DFT results

BaOsF6 (R-3, No. 148)
functional: DFT-r2SCAN
average volume per atom: 14.3 Å^3/atom

lithium scandate (I41/amd, No. 141)
functional: DFT-r2SCAN
average volume per atom: 10.1 Å^3/atom

bridgmanite (magnesium metasilicate) (Pnma, No. 62)
functional: DFT-r2SCAN
average volume per atom: 8.1 Å^3/atom
experiment: volume = 8.13 Å³/atom (diffraction)

nickel triphosphide (Im-3, No. 204)
functional: DFT-r2SCAN
average volume per atom: 14.8 Å^3/atom
experiment: volume = 14.92 Å³/atom (diffraction)

MgBeSn2P4 (I-4)
functional: DFT-r2SCAN
average volume per atom: 22.3 Å^3/atom

Ba2FeRuO6 (Fm-3m)
functional: r2SCAN+U
average volume per atom: 12.9 Å^3/atom

Sr4Fe6O13 (Iba2, No. 45)
functional: r2SCAN+U
average volume per atom: 12.7 Å^3/atom
experiment: volume = 12.73 Å³/atom (diffraction)

CdC2H3PO3·H2O (Pmn21, No. 31)
functional: r2SCAN+rVV10
average volume per atom: 10.0 Å^3/atom
experiment: volume = 11.08 Å³/atom (100 K, diffraction)

Na3Nd2PaTe6 (C2/m, No. 12)
functional: r2SCAN+rVV10
average volume per atom: 32.4 Å^3/atom

CaY2O4 (Cmcm, No. 63)
functional: DFT-r2SCAN
average volume per atom: 14.1 Å^3/atom

Ag2Zn2TeO6 (C2/m)
functional: DFT-r2SCAN
average volume per atom: 13.9 Å^3/atom

Ba4GaSbO8 (Cmmm)
functional: DFT-r2SCAN
average volume per atom: 15.8 Å^3/atom

AgRhGeS4 (Imma, No. 74)
functional: DFT-r2SCAN
average volume per atom: 18.8 Å^3/atom

SnTaO3 (C2, No. 5)
functional: DFT-r2SCAN
average volume per atom: 16.7 Å^3/atom
experiment: SnTaO3 (Pm-3m): volume = 11.68 Å³/atom (diffraction)

hexagonal barium vanadium sulfide (P63/mmc, No. 194)
functional: DFT-r2SCAN
average volume per atom: 22.4 Å^3/atom
experiment: volume = 22.06 Å³/atom (diffraction)

CoFeTa4O12 (Cmmm, No. 65)
functional: r2SCAN+U
average volume per atom: 11.6 Å^3/atom